Computed values

PBEsol predicts that NaBiHf2O6 (space group Amm2) has a V/N of 13.8 Å³ per atom.
r²SCAN+rVV10 gives an atomically thin sheet of Mo1 Se10 Sn2 Ti2 (space group C2) (2 layers) (remark: doubtful: the cells may differ in a second way, such as a distortion that only some of them made, so their differences needn't come from the stated change) a theoretical band gap E$_{g}$ of 0.15 eV.
r2SCAN gives C5 Hf3 Nb2 (space group R$\bar{3}$m) a unit-cell edge length a of 3.231 Å and a lattice constant c of 39.64 Å.
PET-OMat-S (machine-learned potential) predicts that S$_{Se}$ in Pd1 Se1 Te1 (space group P3m1) (1 in 9) has an energy of substitution of 0.24 eV.
r2SCAN predicts that ordered In$_{0.5}$Ga$_{1.5}$O$_{3}$ (space group Cm) has a theoretical largest energy gap near the Fermi level of 2.244 eV and a theoretical highest occupied to lowest unoccupied eigenvalue gap of 2.244 eV. In experiments on In0.5Ga1.5O3 (alloy, monoclinic beta-Ga2O3 type (dominant), C2/m), the band gap is 4.55 eV (film).
PBE gives the (100) surface plane of B1 Ge1 Li1 O4 (space group I$\bar{4}$) (11.4 Å film) a mean distance to the closest neighbouring atom of 1.584 Å, a slab thickness d between the centres of the outermost atoms of 10.46 Å and a shortest interatomic contact of 1.449 Å.
PBEsol gives Ga substituting for Si in GeSiCSn (space group R3m) (1 in 7) a unit-cell edge length a of 3.716 Å, a lattice constant c of 18.57 Å, an average distance from the impurity site to its closest neighbour of 2.025 Å and a change in cell volume per atom of 0.378 %.
r2SCAN predicts that the (010) surface plane of Ni1 Pt1 Ru2 (space group Cm) (8.0 Å film) has a DOS within ~0.2 eV of E$_{F}$ of 1.432 states/eV per atom.
HSE06@PBE gives the (110) surface plane of AlAs (aluminum arsenide) (4.1 Å film) a valence band maximum below the vacuum level of 6.07 eV. In experiments on AlAs (F-43m), the ionisation energy is 6 eV.
LDA gives V$_{Ge}$ (q = 0) (next to 2 Ge and 2 Pb) in Ge3 Pb1 (space group P$\bar{4}$m2) (32-atom cell, Ge-rich) a formation energy E$_{f}$ of 1.25 eV.
PET-OMat-S (machine-learned potential) gives N3 V1 W2 (space group Amm2) an E$_{form}$ of -0.59 eV atom⁻¹.
r²SCANh gives Ga1 In5 Sb6 (space group Cm) a theoretical band gap E$_{g}$ of 0.35 eV.
r2SCAN predicts that As$_{In}$ (q = 0) in As1 Bi1 In1 Sb1 (space group R3m) (28-atom cell, from the pure elements) (remark: doubtful) has a formation energy E$_{f}$ of -0.36 eV.
MACE-MPA-0 (machine-learned potential) predicts that Ge1 Ni1 Pt1 (space group Pmmn) has a Hill-averaged shear modulus G$_{H}$ of 49.96 GPa, a Hill-averaged Young's modulus of 136.9 GPa, a ν (Hill average) of 0.371, a polycrystalline P-wave velocity of 4.371 km s⁻¹, a transverse sound velocity v$_{t}$ of the polycrystalline aggregate of 1.982 km s⁻¹ and a Debye temperature from elastic constants of 274.7 K.
PET-OMAD-S (machine-learned potential) gives Al7 Mo1 Pt3 W1 (space group P312) a Hill-averaged shear modulus G$_{H}$ of 74.23 GPa, a Hill-averaged Young's modulus of 193.1 GPa, a second-order elastic constant C$_{11}$ of 256.8 GPa, a second-order elastic constant C$_{12}$ of 120.0 GPa, a second-order elastic constant C$_{13}$ of 94.55 GPa and a second-order elastic constant C$_{33}$ of 321.0 GPa.
PBEsol gives V$_{Ge}$ (q = 0) (site 3 of 7) in ordered Si$_{0.125}$Ge$_{0.875}$ (space group P3m1) (72-atom cell, Si-rich) a formation energy E$_{f}$ of 2.13 eV.
PBE predicts that the (101) surface plane of ordered W$_{0.5}$Mo$_{0.5}$Si$_{2}$ (space group P4/mmm) (5.9 Å film) has a DOS within ~0.2 eV of E$_{F}$ of 0.627 states/eV per atom.
PBEsol predicts that the (010) surface plane of Si2 W1 Zr1 (space group Pmc2$_{1}$) (5.0 Å film) has a DOS within ~0.2 eV of E$_{F}$ of 0.480 states/eV per atom.
r2SCAN gives Al1 Lu3 O6 (space group R$\bar{3}$) an average electron effective mass of 0.40 m_0.
rVV10 predicts that the (111) surface plane of AuCu3-type YIn$_{3}$ (7.9 Å film) (remark: doubtful) has a DOS within ~0.2 eV of E$_{F}$ of 0.650 states/eV per atom.
PBE predicts that ordered ZrW$_{0.5}$Mo$_{0.5}$Al$_{6}$ (space group Pmmm) (remark: doubtful: it includes the strain energy of another functional's geometry) has an E$_{form}$ of -0.33 eV atom⁻¹.
PBEsol+D3(BJ) gives V$_{Mg}$ (q = 0) in ordered Mg$_{0.25}$Cd$_{0.25}$Zn$_{0.5}$O (space group P3m1) (32-atom cell) (remark: doubtful: the moment doesn't fit the electron count, so bands are partly filled on this k-mesh) a theoretical largest energy gap near the Fermi level of 0.679 eV and a theoretical highest occupied to lowest unoccupied eigenvalue gap of 0.000 eV.
PBEsol gives Ba1 Ca2 O1 Pb1 (space group P4/mmm) an E$_{form}$ of -1.47 eV atom⁻¹.
HSE06@PBE gives Al$_{2}$O$_{3}$ (aluminum oxide) (space group Pnnm) a theoretical smallest valence-to-conduction band gap at the same k-point of 5.138 eV. Experiment gives Al2O3 (α (sapphire), R-3c) a band gap of 8.8 eV.
PBE gives the (010) surface plane of Si4 Ta1 W1 (space group Cmmm) (4.0 Å film) a surface energy per unit area of 2.26 J/m2.
HSE06+D3(BJ) gives Cd1 Cu2 S4 Ti1 (space group I$\bar{4}$2m) a theoretical band gap E$_{g}$ of 1.78 eV.
revPBE gives the (11$\bar{2}$0) surface plane of Al5 Ni2 (space group R$\bar{3}$m) (4.2 Å film) (remark: doubtful) a DOS within ~0.2 eV of E$_{F}$ of 0.639 states/eV per atom.
PBE+D3 gives GaAs (gallium arsenide) a V/N of 23.8 Å³ per atom. When it is measured, the volume is 22.59 Å³/atom (diffraction).
PET-MAD-S 1.6+D3(BJ) (machine-learned potential) gives Cs2Pb2Br5Cl (space group I4/mmm) a V/N of 40.2 Å³ per atom.
r2SCAN predicts that defect chalcopyrite cadmium aluminum selenide (space group I$\bar{4}$) has a static k value of 8.4.
r2SCAN gives the (100) surface plane of Ge1 La1 Sc1 (space group I4/mmm) (4.3 Å film) a surface energy per unit area of 1.04 J/m2.
Stillinger-Weber (force field) predicts that CdHg3SeTe3 (space group Cm) has a bulk elastic modulus of 45 GPa.